Simulation summary

Q: What does PET-OMat-S (machine-learned potential) give for CeLaCo₂Si₂ (space group P4mm) (remark: without LO-TO splitting)?
A: The top zone-centre optical mode is 359 cm^-1.

Q: What does DFT (LDA) give for a sheet of SnS2 (remark: without LO-TO splitting)?
A: The top zone-centre optical mode is 361 cm^-1.

Task: estimate the DFT-PBE result for hcp elemental rhodium (+2.4% strain along [112̄0], no Poisson relaxation) (remark: without LO-TO splitting).
Answer: top zone-centre optical mode 227 cm^-1

Q: What does DFT-PBEsol give for ScTaO₄ (scandium orthotantalate) (space group I4̄m2) (remark: without LO-TO splitting)?
A: The top zone-centre optical mode is 676 cm^-1.

Task: estimate the PBE+D3(BJ) result for BiSbSe₃ (space group R3m) (remark: without LO-TO splitting).
Answer: top zone-centre optical mode 194 cm^-1

Task: estimate the Tersoff (force field) result for Ge5Si (space group Imm2) (+1.5% biaxial strain in the (001) plane, other dimensions held) (remark: without LO-TO splitting).
Answer: top zone-centre optical mode 413 cm^-1

As measured, unstrained CuI (zinc blende (gamma), F-43m) has a highest zone-centre phonon of 133.3 cm⁻¹ (single crystal, 10 K, first-order Raman scattering).
Q: What does PBE+D3(BJ) give for CuI (space group P4/nmm) (+2% uniaxial strain along [110], other dimensions held) (remark: without LO-TO splitting)?
A: The top zone-centre optical mode is 155 cm^-1.

Q: What does PET-OMat-S+D3(BJ) (machine-learned potential) give for BiSbSeTe₂ (space group R3m) (remark: without LO-TO splitting)?
A: The top zone-centre optical mode is 171 cm^-1.

In experiments on unstrained InAs (zinc blende, F-43m), the highest zone-centre phonon is 218.7 cm⁻¹ (300 K, micro-Raman backscattering).
Task: estimate the SevenNet-l3i5 (machine-learned potential) result for zinc-blende InAs (space group F-43m) (+0.75% biaxial strain in the (110) plane) (remark: without LO-TO splitting).
Answer: top zone-centre optical mode 197 cm^-1

Task: estimate the DFT-PBE result for LaNbC₂ (space group P4/mmm) (with the lattice vectors of ScNbC₂) (remark: without LO-TO splitting).
Answer: top zone-centre optical mode 725 cm^-1

Task: estimate the DFT-PBE result for Ba₂YTaO₆ (barium yttrium tantalate) (space group Fm3̄m) (+1% [110] uniaxial strain) (remark: without LO-TO splitting).
Answer: top zone-centre optical mode 790 cm^-1

Task: estimate the DFT-PBEsol result for BaSrHfTiO6 (space group P4/nmm) (remark: without LO-TO splitting).
Answer: top zone-centre optical mode 885 cm^-1

Task: estimate the DFT (LDA) result for Janus SnSSe (space group P3m1) (+1.5% biaxial strain in the (0001) plane) (remark: without LO-TO splitting).
Answer: top zone-centre optical mode 299 cm^-1

Task: estimate the DFT (LDA) result for GeSi₂ (space group P3m1) ((112̄0)-plane biaxial strain: -2.4%) (remark: without LO-TO splitting).
Answer: top zone-centre optical mode 514 cm^-1

Task: estimate the DFT-PBE result for a sheet of HfSSe (remark: without LO-TO splitting).
Answer: top zone-centre optical mode 305 cm^-1

Task: estimate the SevenNet-l3i5 (machine-learned potential) result for MgSnAs2 (space group P3m1) (remark: without LO-TO splitting).
Answer: top zone-centre optical mode 270 cm^-1

Q: What does DFT-PBE give for B2 YZn (remark: without LO-TO splitting)?
A: The top zone-centre optical mode is 140 cm^-1.

Task: estimate the CHGNet 0.3.0 (machine-learned potential) result for SnWO₅ (space group I4mm) (remark: without LO-TO splitting).
Answer: top zone-centre optical mode 930 cm^-1

Q: What does PET-OMat-S (machine-learned potential) give for Hf₅CN₄ (space group R3̄m) (remark: without LO-TO splitting)?
A: The top zone-centre optical mode is 605 cm^-1.

Q: What does PET-MAD-S 1.6 (machine-learned potential) give for BiGaTe₂H₂ (space group Pmm2) (remark: without LO-TO splitting)?
A: The top zone-centre optical mode is 1029 cm^-1.

Q: What does EAM (force field) give for TaW₇ (space group P2/m) (remark: without LO-TO splitting)?
A: The top zone-centre optical mode is 232 cm^-1.

When Al2O3 (corundum, R-3c) at ambient pressure is measured, the highest zone-centre phonon is 751 cm⁻¹ (ceramic, Raman backscattering).
Task: estimate the DFT-PBEsol result for α-aluminum(III) oxide (space group R3̄c) (under an applied pressure of 6 GPa) (remark: without LO-TO splitting).
Answer: top zone-centre optical mode 763 cm^-1

Q: What does DFT (LDA) give for WMoSe4 (space group P-6m2) (+2.4% biaxial strain in the (0001) plane) (remark: without LO-TO splitting)?
A: The top zone-centre optical mode is 348 cm^-1.

Task: estimate the PET-OMat-S (machine-learned potential) result for LaRu₃Sn₂ (space group P6/mmm) (remark: without LO-TO splitting).
Answer: top zone-centre optical mode 255 cm^-1